Calculated properties

compound	space group	case	functional	result	expt.
orthorhombic RbMnCoH₆	Imma	transition: Curie	r2SCAN linear response, mean field	mean-field Curie temperature from linear-response theory 965 K	-
cubic LiCaPb₂	Fm-3m	-	r²SCAN	mean atomic volume 26.7 Å³/atom	-
orthorhombic KLi₂F₃	Immm	-	r²SCAN	enthalpy of formation -3.08 eV atom⁻¹	-
tetragonal CsCaP	P4/nmm	-	HSE	calculated electronic band gap 2.37 eV	-
triclinic Rb₁₃Fe₄O₁₇	P1	-	HSE	enthalpy of formation -1.30 eV atom⁻¹	-
orthorhombic ZrNi₂Be	Pnma	-	r²SCAN	enthalpy of formation -0.46 eV atom⁻¹	-
monoclinic SrP₄O₁₁	P2	-	r²SCAN	ρ 3.04 g cm⁻³; E_coh per atom 5.32 eV atom⁻¹	-
hexagonal CsCaBi	P-62m	-	r2SCAN+rVV10	mean atomic volume 42.2 Å³/atom	-
CrVO4-type InPO₄	Cmcm	-	HSE	mean atomic volume 12.3 Å³/atom	volume = 11.75 Å³/atom (diffraction)
L10 CrPd	P4/mmm	-	GGA-PBE	magnetic moment per atom 0.00 Bohr magnetons per atom	-
Magnéli phase V₆O₁₁	-	-	r2SCANh	maximum atomic magnetic moment μ_max 1.40 μ_B; net magnetization 0.55 T; FM stabilisation energy against the most favourable competing order 4 meV per magnetic atom	-
trigonal Zn₃MnO₄	P3m1	-	r2SCAN+U+rVV10	maximum atomic magnetic moment μ_max 3.95 μ_B; net magnetization 0.00 T; FM stabilisation energy against the most favourable competing order -132 meV per magnetic atom	-
tetragonal K₂HfF₆	P4/mnc	-	r2SCAN+rVV10	mean atomic volume 17.3 Å³/atom	-
spinel CdIn₂Se₄	-	-	HSE	calculated minimum direct band gap 1.21 eV; ρ 5.85 g cm⁻³	CdIn2Se4 (P-42m): density = 5.54 g/cm³ (direct experimental density, not x-ray); CdIn2Se4 (pseudocubic, P-42m): smallest direct gap = 1.72 eV (300 K, optical)
monoclinic Ca₂CrWO₆	P2₁/c	-	GGA-PBE	maximum atomic magnetic moment μ_max 2.03 μ_B; net magnetization 0.20 T; Fermi-level spin polarization magnitude 79 %; FM stabilisation energy against the most favourable competing order 38 meV per magnetic atom	-
hexagonal ScIrSi	P-62m	-	r²SCAN	ρ 9.39 g cm⁻³; E_coh per atom 6.46 eV atom⁻¹; electronic DOS g(EF) 0.259 per eV per atom	-
orthorhombic PaAl₄	Imma	-	r²SCAN	bulk modulus B 100 GPa	-
monoclinic K₄BaO₃	Cm	-	r²SCAN	enthalpy of formation -1.50 eV atom⁻¹	-
orthorhombic LaBiS₃	Cmcm	-	HSE06+D3	calculated electronic band gap 1.68 eV	-
rhombohedral Lu₂Ni₈Be₉	R-3m	-	r²SCAN	magnetic moment per atom 0.00 Bohr magnetons per atom	-
hexagonal GaAlTe₂	P-6m2	-	r2SCAN+D4	calculated electronic band gap 0.91 eV	-
tetragonal Rb₂MnI₆	I4/m	-	r2SCAN+rVV10	magnetic moment per atom 0.34 Bohr magnetons per atom	-
Li3Ga2H8(BH4)	C2	-	r²SCAN	calculated minimum direct band gap 5.80 eV	-
AlB2-type BeB₂	-	-	GGA-PBE	calculated electronic band gap 0.00 eV	-
hexagonal Eu₂Ni₃Ir	P6₃/mmc	-	the free ion's multiplets	effective magnetic moment of the free f ion at 300 K 3.1 μ_B	-
Hf3AlO	Pm-3m	-	GGA-PBE	enthalpy of formation -0.99 eV atom⁻¹	-
trigonal HfVI₆	P-31m	-	r2SCAN+rVV10	mean atomic volume 37.3 Å³/atom	-
triclinic TiCl₃	P-1	-	r2SCAN+rVV10	enthalpy of formation -1.88 eV atom⁻¹	TiCl3 (phase not stated): formation enthalpy = -172.3 kcal/mol (298 K, reduction equilibria)
monoclinic Ge₂SiSe₃	Cm	-	HSE	calculated minimum direct band gap 0.46 eV	-
cubic HfOSe	P2₁3	-	r²SCAN	mean atomic volume 16.2 Å³/atom	-
monoclinic (H₃O)H₃SCl₂	Pm	-	r2SCAN+D4	mean atomic volume 12.8 Å³/atom	-
rhombohedral Sc₆Ta₃N₇	R-3m	-	r2SCAN, from the Fermi surface	average Drude plasma frequency 2.48 eV	-